Q: What does vdW-DF3-opt2 give for barium strontium magnesium phosphide (BaSrMgP2) (space group Cm)?
A: The volume is 28.3 Å3/atom.

Q: What does DFT (PBEsol) give for AgGaCl3Br (space group P1) (under uniaxial strain of -1% in the [100] direction)?
A: The frequency of the lowest Γ-point optical mode (negative values denote imaginary frequencies) is 25.93 cm⁻¹.

Q: What does r2SCAN-L give for the Rh-Ni compound Rh5Ni (space group P4/mmm)?
A: The volume is 13.5 Å3/atom.

Q: What does r2SCAN meta-GGA give for lanthanum zinc mercury silicide (La2ZnHg5Si2) (space group Amm2)?
A: The Hg–neighbour distance averaged over the 4 closest atoms is 2.765 Å.

Task: estimate the DFT-LDA result for CdBe6S7 (space group R3m).
Answer: calculated E_g 1.52 eV

Q: What does PBEsol+D3(BJ) give for Bi2OTe2 (space group Cmc2_1) (remark: doubtful)?
A: The directional harmonic mean hole mass ⟨1/m_h*⟩⁻¹ is 0.505 mₑ.

Q: What does PET-OMat-S (machine-learned potential) give for primitive-mixed CuAu Cu2ZnSnS4?
A: The structural energy difference relative to the I-4 form is 2.20 meV atom⁻¹.

Q: What does PBEsol+DMFT give for VSiC2 (space group R3m)?
A: The largest persistent d-electron local moment in the paramagnet is 0.205 μB, the largest equal-time local magnetic moment of any d shell is 1.695 μB and the QP mass enhancement is 1.196.

Task: estimate the DFT (PBEsol) result for ZnCd4S3Te2 (space group P1).
Answer: volume 26.8 Å3/atom

Task: estimate the r2SCANh result for CaSb2SnO6 (space group R3) (sheared by +2.25% between the [1-100] and [0001] axes).
Answer: calculated lowest direct bandgap 4.296 eV

Q: What does DFT (PBEsol) give for magnesium molybdenum nickel carbide (MgMoNi2C) (space group P4/mmm) (in the MgFeNi2C lattice)?
A: The magnetization M is 0.20 μB per atom.

Task: estimate the r2SCAN meta-GGA result for Cs2TiF6 (space group P-3m1).
Answer: volume 18.4 Å3/atom
As measured, Cs2TiF6 (P-3m1) has a volume of 18.59 Å³/atom (295 K, diffraction).

Q: What does HSE06+D3(BJ) give for NbZrS3Te (space group P3m1)?
A: The bulk modulus K is 49 GPa.

Q: What does r2SCAN meta-GGA give for the Y-Li-Cu compound Y3LiCu2 (space group P4/mmm) (in the Y3PdCu2 lattice)?
A: The near-Fermi-level density of states (DOS, window half-width ≈ 0.2 eV) is 0.618 states/eV per atom, the Drude plasma energy ħω_p averaged over directions is 4.467 eV, the in-plane Drude plasma frequency is 4.773 eV, the Drude plasma energy ħω_p along the c axis is 3.782 eV, the ⟨ρλ⟩ (orientational average) is 12.83 10⁻¹⁶ Ω m² and the ab-plane ρ × λ is 11.39 10⁻¹⁶ Ω m².

Task: estimate the r2SCAN meta-GGA result for barium strontium silicide (BaSr3Si8) (space group R32).
Answer: volume 23.9 Å3/atom

Q: What does DFT (PBEsol) give for rubidium potassium thallium chloride (Rb2KTlCl4) (space group P2/m)?
A: The frequency of the lowest Γ-point optical mode (negative values denote imaginary frequencies) is 36.48 cm⁻¹, the average high-frequency dielectric constant is 2.808 and the direction-averaged n(0) is 1.676.